| compound | symmetry | case | theory | remark | result | experiment |
|---|---|---|---|---|---|---|
| AgCdGaTe3 | Cm | (010) slab, film 4.4 angstroms in thickness | HISS+SOC | - | calculated Eg (direct) 2.752 eV | - |
| Ga5As4Sb | I-4m2 | - | HISS | - | calculated Eg (direct) 1.245 eV | - |
| RhNbO4 | I41md | (100) surface, 10.1 Å film | HSE | - | calculated Eg (direct) 0.798 eV | - |
| SbTeBr | P3m1 | sheet, 2 layers | r2SCAN+D3(BJ) | - | calculated Eg (direct) 0.991 eV | - |
| Cs2SiH2F4 | C2/m | - | HSE | - | calculated Eg (direct) 7.324 eV | - |
| Cs2TiClBr5 | I4mm | (100) surface, 3.7 Å film | HISS+SOC | - | calculated Eg (direct) 3.478 eV | - |
| HfZrS2Se2 | C2/m | - | HSE06+D3(BJ) | - | calculated Eg (direct) 1.486 eV; reciprocal of the direction-averaged inverse hole effective mass 0.670 m0 | - |
| Cs2KRhF6 | Fm-3m | (110) surface, 6.4 Å film | r²SCAN | - | calculated Eg (direct) 2.610 eV | - |
| RbIn4I5 | I4/m | - | HSE | - | calculated Eg (direct) 2.409 eV | - |
| CuZnGaSe3 | Cm | (010) surface, 5.9 Å film | HISS | - | calculated Eg (direct) 2.414 eV | - |
| ScBi2SbTe6 | Pm | isolated sheet, layer count 2 | MGGAC | - | calculated Eg (direct) 1.234 eV | - |
| LiSrBi | Pnma | - | r²SCAN | - | calculated Eg (direct) 0.969 eV | - |
| In4AlN3P2 | R3m | (11-20) surface, 7.3 Å film | HISS+SOC | - | calculated Eg (direct) 1.687 eV | - |
| GaAl2P3 | C2221 | (110) slab, film 10.4 angstroms in thickness | HISS | - | calculated Eg (direct) 1.974 eV | - |
| Ba2PdPH | P21/m | (010) slab, film 4.4 angstroms in thickness | HSE | - | calculated Eg (direct) 1.994 eV | - |
| RbNa2H3 | Immm | - | HSE | - | calculated Eg (direct) 4.181 eV | - |
| Mg2Pb2SnS5 | R-3m | (11-20) slab, film 5.9 angstroms in thickness | r²SCAN | - | calculated Eg (direct) 0.769 eV | - |
| CdAs2 | Pna21 | - | HISS | - | calculated Eg (direct) 1.887 eV | - |
| NaLiTe | P4/nmm | (100) surface, 6.7 Å film | evGW0@r2SCAN | - | calculated Eg (direct) 4.114 eV | - |
| Y2NiAs2 | P63/mmc | (11-20) slab, film 6.1 angstroms in thickness | HSE03 | - | calculated Eg (direct) 0.380 eV | - |
| Ca3W2N6 | - | slab model of the (101) surface, thickness t ≈ 8 Å (ordered-cell indices), P substitution at the outermost N sites | HISS | - | calculated Eg (direct) 1.569 eV | - |
| TlPbBr3 | Cmcm | (110) slab, film 12.4 angstroms in thickness | GGA-PBEsol | - | calculated Eg (direct) 2.637 eV | - |
| Cs2CuBrCl6 | I4/mmm | (100) slab, film 7.5 angstroms in thickness | LDA | - | calculated Eg (direct) 0.738 eV | - |
| Sn2TeS6 | P-31m | isolated sheet, 1-layer slab | HSE12s | - | calculated Eg (direct) 2.343 eV | - |
| MgHgI2 | R-3m | (11-20) slab, film 6.1 angstroms in thickness | LDA | - | calculated Eg (direct) 2.901 eV | - |
| HfO2 | Pmn21 | (100) slab, film 8.5 angstroms in thickness | HSE12s | - | calculated Eg (direct) 4.642 eV | bulk HfO2 (phase not stated): smallest direct gap = 5.9 eV |
| In2Te3 | C2/m | isolated sheet, 1-layer slab | HSE06+D3 | - | calculated Eg (direct) 1.533 eV | bulk In2Te3 (F-43m): smallest direct gap = 1.14 eV (298 K) |
| GaAs | P42/mnm | (100) slab, film 17.3 angstroms in thickness | HSEsol | - | calculated Eg (direct) 1.593 eV | bulk GaAs (sphalerite, F-43m): band gap = 1.42 eV (298 K) |
| BeGeSb2 | I-42d | (110) slab, film 4.1 angstroms in thickness | HSE | - | calculated Eg (direct) 1.396 eV | - |
| NaCa3Bi2H | Immm | (100) slab, film 9.2 angstroms in thickness | HSE | - | calculated Eg (direct) 0.406 eV | - |
| ZrAsS | Immm | (100) surface, 3.6 Å film | HSE | doubtful | calculated Eg (direct) 0.512 eV | - |
| hexagonal LaBr3 | - | (0001) slab, film 11.1 angstroms in thickness | sX-LDA | - | calculated Eg (direct) 4.185 eV | bulk LaBr3 (P63/m): optical gap = 5.4 eV (10 K, synchrotron luminescence excitation spectra) |